DFT results

Crystal & Space group & System & Method & Volume [Å³ per atom] & lab value \\
\hline
spinel CuRh$_{2}$Se$_{4}$ & - & -0.75% (100) biaxial strain & DFT (r2SCAN) & 19.4 & - \\
Ba$_{3}$Ca$_{3}$CdAu$_{4}$ & Cm & - & DFT (PBEsol) & 30.3 & - \\
V$_{2}$W$_{7}$ & P$\bar{3}$m1 & - & PET-OMat-S (machine-learned potential) & 15.6 & - \\
HgBrI & Cmc2$_{1}$ & under 4 GPa pressure & rev-vdW-DF2 & 29.1 & - \\
Pd5PbP & P4/mmm & - & PET-OMAD-S (machine-learned potential) & 15.7 & - \\
CH$_{8}$N$_{4}$O$_{4}$Te & P$\bar{1}$ & - & r²SCAN+rVV10 & 9.1 & - \\
Ag$_{6}$InSb & I4/mmm & - & SevenNet-0 (machine-learned potential) & 20.2 & - \\
In$_{3}$Al$_{2}$P$_{3}$Sb$_{2}$ & Imm2 & +0.5% [100] uniaxial strain & DFT (PBEsol) & 26.7 & - \\
Pb$_{4}$GeS$_{4}$Se & R3m & - & hybrid DFT (HSE06) & 25.8 & - \\
Cu$_{4}$Co$_{3}$IrTe$_{8}$ & R$\bar{3}$m & - & DFT (PBEsol) & 23.6 & - \\
Mg$_{2}$Hg$_{3}$Te$_{5}$ & I$\bar{4}$m2 & - & PET-MAD-S 1.6 (machine-learned potential) & 34.8 & - \\
Ta$_{2}$Te$_{3}$ & C2/m & +1% (001) biaxial strain & r²SCAN+D3(BJ) & 26.8 & unstrained Ta2Te3 (C2/m): volume 25.83 Å³/atom (diffraction) \\
HgMoF$_{6}$ & P6$_{3}$/mmc & - & vdW-DF2 & 18.9 & - \\
CdIn$_{2}$SiO$_{6}$ & R3 & R3 configuration, 38% heteroatomic pairs & SevenNet-0 (machine-learned potential) & 11.7 & - \\
YZr$_{2}$Co$_{2}$ & I4/mmm & - & DFT (PBEsol) & 18.9 & - \\
PdSi & C2/m & - & N12 & 14.7 & PdSi (Pnma): volume 14.65 Å³/atom (diffraction) \\